Ga$_2$AlN$_2$P in P3m1, -1% (11$\bar{2}$0) biaxial strain by DFT (r2SCAN) => volume 13.6 A^3/atom
Ti$_2$SiGe$_3$ in P3m1 by DFT (PBEsol) => volume 23.1 A^3/atom
AlBSb2 in P-4m2 by DFT-LDA => volume 22.9 A^3/atom
Ti$_3$WPd$_2$ in Cmmm, under 4.5 GPa by PET-MAD-S 1.6 (machine-learned potential) => volume 15.2 A^3/atom
MoCu3 in P4/mmm by DFT-LDA => volume 12.0 A^3/atom
SiP in P63/mmc by rev-vdW-DF2 => volume 15.5 A^3/atom [experiment: SiP (Cmc21): volume 20.64 Å³/atom (293 K, diffraction)]
Nb$_2$PtSi$_2$ in Immm by DFT-LDA => volume 15.0 A^3/atom
Cd$_3$Zn$_2$STe$_4$ in R3m by DFT (r2SCAN) => volume 30.4 A^3/atom